Within WC, L10 iron platinum (external pressure of 4 GPa) is found to have a V/N of 13 Å^3/atom. Measurements on FePt (P4/mmm) at ambient pressure find a volume of 13.70 Å³/atom (diffraction).
Ni2SnBi (P3m1, No. 156) was studied in SevenNet-l3i5 (machine-learned potential), where its G_VRH equals 32.32 GPa, its VRH Young's modulus equals 87.50 GPa, its c11 equals 138.2 GPa, its c12 equals 96.70 GPa, its c13 equals 74.44 GPa and its c33 equals 133.4 GPa.